Compound; Symmetry; System; experimental value; Method; Result
CsMg₄PAs₂; P4/mmm, #123; (100) in-plane biaxial strain of +1%; -; r2SCAN meta-GGA; average volume per atom 26.8 A^3/atom
NiPtBi₂; P3̄m1, #164; -; -; DFT (PBEsol); "density of states N(E) averaged over approximately E_F ± 0.2 eV 0.545 states/eV per atom; ⟨v_F⟩ 7.463 10⁵ m/s; arithmetic mean of the Voigt and Reuss shear moduli 37.29 GPa; aggregate Young's modulus Y (VRH) 100.8 GPa; stiffness matrix element C11 152.2 GPa; stiffness matrix element C12 90.52 GPa"
rocksalt ScSe; -; (001) in-plane biaxial strain of +1%; unstrained ScSe (Fm-3m): volume 20.09 Å³/atom (diffraction); DFT (PBEsol); average volume per atom 20.0 A^3/atom
LaH2I; P-3m1; +3.6% shear strain between [11-20] and [0001]; -; HSE06+BSE; RI at 589 nm (incl. excitons) 2.563